Simulation summary

- AuInFe4Se8 in F-43m: MACE-MPA-0 (machine-learned potential) lowest q = 0 optical phonon frequency ν_opt (minus sign if imaginary) 31.07 cm^-1
- FeSi-type CoSi, (001) in-plane biaxial strain of -1.5%: DFT (PBE) ρ 6.771 g/cc, average nearest-neighbor distance ⟨dNN⟩ 2.304 angstrom, minimum first-shell coordination distance d_min of Co 2.304 angstrom, first-shell Co bond distance (max.) 2.733 angstrom, strain along the (001) plane normal 1.261 % [experiment: unstrained CoSi (P213): density 6.56 g/cm³ (300 K)]
- Ta3AlC2 MAX phase: PET-MAD-S 1.6 (machine-learned potential) E_f -0.67 eV atom⁻¹
- orthorhombic Al2SiO5 in Pnma, #62, same cell size and shape as Ga2SiO5: PBE+D4 hole effective mass (harmonic mean over directions) 2.542 m0
- hexagonal GaBNSb in P-6m2, #187: PBE+D3(BJ) ρ 4.919 g/cc, average nearest-neighbor distance ⟨dNN⟩ 2.028 angstrom, cell parameter a 3.513 angstrom, lattice constant c 6.831 angstrom, average distance from the Sb site to its 3 nearest neighbors 2.028 angstrom
- PbAl2HfO6 in P4/mmm: DFT (PBE) volume per atom 10.4 Å³ per atom
- TiS2, atomically thin sheet, same cell size and shape as SnS2: PW91 me* 0.29 m0
- orthorhombic HgTiO3 in Imma, #74: DFT (PBEsol) me* 0.41 m0
- tetragonal AlTaSe4 in I41md, #109: SevenNet-0 (machine-learned potential) E_f -0.61 eV atom⁻¹
- C15 Be2Ta, at p = 12 GPa: DFT (PBE) density of states N(E) averaged over approximately EF ± 0.2 eV 0.626 states/eV per atom
- orthorhombic ScCuSTe in Pmm2, #25: DFT (PBEsol) Hill shear modulus 37.43 GPa, aggregate Young's modulus Y (VRH) 92.81 GPa, Poisson's ratio (Hill) 0.240, longitudinal sound velocity vl (polycrystalline) 4.505 km/s, transverse sound velocity vt of the polycrystalline aggregate 2.635 km/s, Debye temperature ΘD from the average sound velocity 317.1 K
- trigonal ordered Hg0.5Mg0.5S0.75Se0.25 in P3m1, #156: PET-OMat-S (machine-learned potential) C44 14.98 GPa, Poisson's ratio (Hill) 0.347, longitudinal sound velocity vl (polycrystalline) 3.794 km/s, transverse sound velocity vt of the polycrystalline aggregate 1.837 km/s, Debye temperature ΘD from the average sound velocity 207.8 K
- orthorhombic BiTaF8 in Cmmm, #65, at p = 1.5 GPa: HSE06@PBE theoretical minimum direct band gap 5.033 eV
- orthorhombic ordered In0.75Ga0.25Se in Cmmm, #65: MACE-MPA-0 (machine-learned potential) E_f -0.44 eV atom⁻¹
- awaruite (FeNi3), uniaxial strain ∥ [001]: +0.5%: optB88-vdW density of states at the Fermi energy 0.788 states/eV per atom, spin polarization ratio near the Fermi energy -62.48 %, maximum atom-resolved spin moment 2.841 μ_B, E(ε) − E(0) 0.153 meV per atom, uniaxial stress (tension positive) 0.853 GPa [experiment: unstrained FeNi3 (Pm-3m): ordered moment 2.97 μB (for Fe, neutron diffraction)]
- ZnPbSe2 in R-3m: PET-OMAD-S (machine-learned potential) Hill shear modulus 20.13 GPa, aggregate Young's modulus Y (VRH) 54.48 GPa, C11 80.70 GPa, C12 52.75 GPa, C13 46.89 GPa, C33 104.1 GPa
- beta-GaS in P63/mmc, #194: GW (G0W0@PBE) theoretical minimum direct band gap 2.932 eV [experiment: smallest direct gap 2.92 eV (modulated reflectance at room temperature)]
- trigonal Ga3Te2S in P-3m1, #164, 33% unlike-species pairs, P-3m1 ordering: SCAN theoretical energy gap 0.00 eV
- hexagonal Ba2Li2CS in P-6m2, #187: WC (remark: doubtful: it includes the strain energy of another functional's geometry) E_f -0.40 eV atom⁻¹
- trigonal Pb3S2Te in P-3m1, #164: PET-MAD-S 1.6 (machine-learned potential) (remark: without LO-TO splitting) highest phonon wavenumber at q = 0 (without LO–TO splitting) 211 cm^-1
- 2H-GaSb: DFT (PBEsol) cell parameter a 4.307 angstrom, lattice constant c 7.101 angstrom, ρ 5.575 g/cc, average nearest-neighbor distance ⟨dNN⟩ 2.643 angstrom [experiment: GaSb (F-43m): density 5.62 g/cm³ (298 K)]
- HfMoCN in P3m1, -3.6% biaxial strain in the (0001) plane, other dimensions held: DFT (PBEsol) theoretical energy gap 0.00 eV
- SnSe2, atomically thin sheet: DFT (PBE) cell parameter a 3.862 angstrom, average nearest-neighbor distance ⟨dNN⟩ 2.741 angstrom, distance between the outermost atomic planes 3.189 angstrom
- CsNaH2 in R-3m: revTPSS (remark: doubtful) hole effective mass (harmonic mean over directions) 0.849 m0